Simulation summary

Compound	Symmetry	Case	measured	Method	Remark	Result
BaCaSn2O6	P4/mmm	-	-	r²SCAN	doubtful	harmonic mean of the directional hole effective masses 1.039 m_0
aragonite-type PbCO3	-	-	band gap = 4.4 eV	PBEsol	-	calculated energy gap 3.24 eV
La4SbBi3	Pm-3m	-	-	PBE	-	formation enthalpy -1.11 eV per atom
VGeSi	Fdd2, orthorhombic	-	-	PBEsol	-	average volume per atom 13.4 A^3/atom
RbPb2I5	I4/mcm	at 2 GPa	-	PBEsol+D3	-	average electron effective mass 0.35 m_0
MgZnO2	R-3m, rhombohedral	(0001) in-plane biaxial strain of -1.5%	MgZnO2 (alloy, P63mc): band gap = 4.5 eV (film)	GW (G0W0@PBEsol)	-	calculated energy gap 4.71 eV
TiNbGeSi3	C222, orthorhombic	same cell size and shape as TiZrGeSi3	-	PBEsol	-	mean distance to the closest neighbouring atom 2.608 angstrom; ⟨d⟩ from the Nb site to its 10 NNs 2.767 angstrom
NaLiBa6N2	P-6m2, hexagonal	(0001) in-plane biaxial strain of +1%	-	RPBE	-	average volume per atom 42.3 A^3/atom
ScPb2TaO6	Pmm2, orthorhombic	-	-	mBJ	doubtful	harmonic mean of the directional hole effective masses 0.661 m_0
KTaO3	Pm-3m, cubic	(001) in-plane biaxial strain of -2.4%	unstrained KTaO3 (Pm-3m): volume = 12.69 Å³/atom (298 K, diffraction)	SCAN	-	average volume per atom 12.2 A^3/atom
Sb3S4	P6_3/m, hexagonal	-	-	PBE	-	formation enthalpy -0.04 eV per atom
La2YAl3O9	P-3m1, trigonal	uniaxial strain ∥ [11-20]: -0.8%	-	AM05	-	calculated energy gap 3.13 eV
MnCoIr	Imma, orthorhombic	-	-	SevenNet-l3i5 (machine-learned potential)	not the ground state	bulk modulus 160 GPa
W3ReS8	Pmm2, orthorhombic	uniaxial strain ∥ [001]: +1.2%	-	PBE+D3(BJ)	-	first-shell S bond distance (max.) 2.449 angstrom; strain averaged over the two transverse directions -0.201 %
ZrP2	Pnma	+2% uniaxial strain along [010]	-	RPBE	-	calculated energy gap 0.00 eV
Zn2SSe	Cm, monoclinic	(100) in-plane biaxial strain of -0.5%	-	MACE-MPA-0 (machine-learned potential)	-	E_strained − E_unstrained 0.456 meV per atom; average in-plane stress (tensile positive) -0.674 GPa